Formula; Symmetry; Case; Theory; Remark; Result; lab value
FeNiO2; P3m1; -; PBE; -; "a-axis lattice constant 3.010 Å; lattice parameter c 14.74 Å; density ρ 6.311 g/cm^3; avg. NN distance rNN 2.118 Å; minimum first-shell coordination distance d_min of Fe 2.123 Å; longest Fe bond length in the first coordination shell 2.158 Å"; -
CoNi3Fe3Mn; No. 25; at 6 GPa; PBEsol; -; total magnetic moment per atom 1.63 μB per atom; -
InAl2GaO6; No. 146; under +2.25% shear between [1-100] and [0001]; r2SCAN; -; "avg. NN distance rNN 1.917 Å; minimum first-shell coordination distance d_min of Al 1.874 Å; longest Al bond length in the first coordination shell 2.029 Å"; -
SrI2; No. 225; +1.5% (001) biaxial strain; SevenNet-0 (machine-learned potential); -; volume per atom 44.7 Å3/atom; unstrained SrI2 (Pbca): volume 41.18 Å³/atom (diffraction)
CsCl-type GaIr; -; fixed IrAl cell; PW91; doubtful: differences from other cells or methods may come from unequal k-meshes, smearings or other settings; bulk modulus B0 296 GPa; -
NiAl3N; No. 221; -; SevenNet-l3i5 (machine-learned potential); -; formation energy per atom -0.31 eV per atom; -
AlGa3Sb4; No. 1; Cm-type order, 42% pairs of dissimilar atoms; r2SCAN; -; calculated bandgap energy 0.50 eV; -
Ti4CoAl7; Pmmm; -; WC; not the ground state; "electronic density of states near the Fermi level (within about 0.4 eV) 0.672 states/eV per atom; DOS spin polarization near EF -8.87 %; largest atomic spin magnetic moment 0.976 μB"; -
CaLiN; No. 62; +2% (001) biaxial strain; PET-OMat-S (machine-learned potential); -; "energy relative to the unstrained structure 4.812 meV per atom; average of the two in-plane principal stresses (tension taken as positive) 2.640 GPa"; -
PdAg; No. 156; +1.2% (11-20) biaxial strain; PBE; -; calculated bandgap energy 0.00 eV; -
Cd3Ni4Ge3; No. 10; at 10 GPa; PBEsol; -; "a-axis lattice constant 4.998 Å; lattice parameter b 3.950 Å; lattice parameter c 7.248 Å; density ρ 9.166 g/cm^3; avg. NN distance rNN 2.388 Å; minimum first-shell coordination distance d_min of Cd 2.513 Å"; -
CaF2-type NiSi2; -; +3% (111) biaxial strain; PBEsol; -; "D(EF) 0.320 states/eV per atom; Fermi-surface average of vF 6.469 10⁵ m/s; average of the two in-plane principal stresses (tension taken as positive) 7.769 GPa"; -
TbN; Fm-3m; +1.6% uniaxial strain along [111]; PBE; -; "Fermi-surface average of vF 0.845 10⁵ m/s; largest atomic spin magnetic moment 5.874 μB; energy relative to the unstrained structure 2.879 meV per atom; uniaxial stress (tension positive) 4.214 GPa"; unstrained TbN (Fm-3m): ordered moment 7 μB (powder, for Tb, neutron diffraction)
CuCoNiAl3; P3m1; -; PET-OMat-S (machine-learned potential); -; formation energy per atom -0.48 eV per atom; -
Hf3BaO6; No. 123; fixed BaTi3O6 cell; PBEsol; -; "avg. NN distance rNN 2.075 Å; first-shell ⟨d⟩ at the Hf site 2.272 Å"; -
Sn5C4Ge; No. 156; -; LDA; doubtful: it includes the strain energy of another functional's geometry; formation energy per atom 0.79 eV per atom; -
Ga2MgLiGe2; No. 156; under +2.25% shear between [0001] and [1-100]; LDA; -; electronic density of states near the Fermi level (within about 0.2 eV) 0.293 states/eV per atom; -
Al6GaSb7; No. 160; -; r2SCAN; doubtful: it includes the strain energy of another functional's geometry; formation energy per atom -0.25 eV per atom; -
Ni2RbF5; No. 74; -; r2SCAN; -; total magnetic moment per atom 0.50 μB per atom; -
TiV3S4Se4; No. 187; -; MACE-MPA-0 (machine-learned potential); doubtful: it includes the strain energy of another functional's geometry; formation energy per atom -0.83 eV per atom; -
TiZrSrBaO6; No. 47; at 2 GPa; PBE; -; volume per atom 13.6 Å3/atom; -
CaTiCd4Sb4; P2/m; +2.4% uniaxial strain along [010], other dimensions held; PBE; -; total magnetic moment per atom 0.18 μB per atom; -
cubic BaCl2; Fm-3m; -; PBE; -; reciprocal of the direction-averaged inverse hole effective mass 1.265 m_0; -
FeCoNi2; Pmm2; +1.6% biaxial strain in the (010) plane; PET-OMat-S (machine-learned potential); -; "energy relative to the unstrained structure 3.966 meV per atom; average of the two in-plane principal stresses (tension taken as positive) 3.430 GPa"; -
NiPtSi2; No. 31; -; PET-OMat-S (machine-learned potential); -; volume per atom 13.8 Å3/atom; -
CoIr2FeTi4; No. 166; -; RPBE; doubtful: it includes the strain energy of another functional's geometry; formation energy per atom -0.62 eV per atom; -
beta-Zr2N2S; -; ε_[1-100] = -1.5%, uniaxial; HSE06@PBE; -; calculated bandgap energy 1.64 eV; Zr2N2S (P63/mmc): optical gap 2.9 eV (film, nanostructure, 99 nm, ellipsometry)
BaSrHfSnO6; F-43m; +0.75% uniaxial strain along [110]; HSE06@PBE; -; calculated minimum direct band gap 5.874 eV; -
Pd3Pt2Mn5; No. 10; -; SevenNet-0 (machine-learned potential); without LO-TO splitting; maximum zone-center phonon frequency (no LO-TO splitting) 218 cm-1; -
FeCrB2; No. 109; ε_[110] = +1%, uniaxial; PBE; -; "a-axis lattice constant 2.943 Å; lattice parameter c 15.31 Å; density ρ 6.483 g/cm^3; avg. NN distance rNN 1.974 Å; minimum first-shell coordination distance d_min of Fe 2.146 Å; longest Fe bond length in the first coordination shell 2.220 Å"; -
PdCoFe; No. 156; -; LDA; -; total magnetic moment per atom 1.54 μB per atom; -
BO2N; -; two-dimensional (2D) nanosheet; PBE0@PBE; doubtful; ionisation energy 9.07 eV; -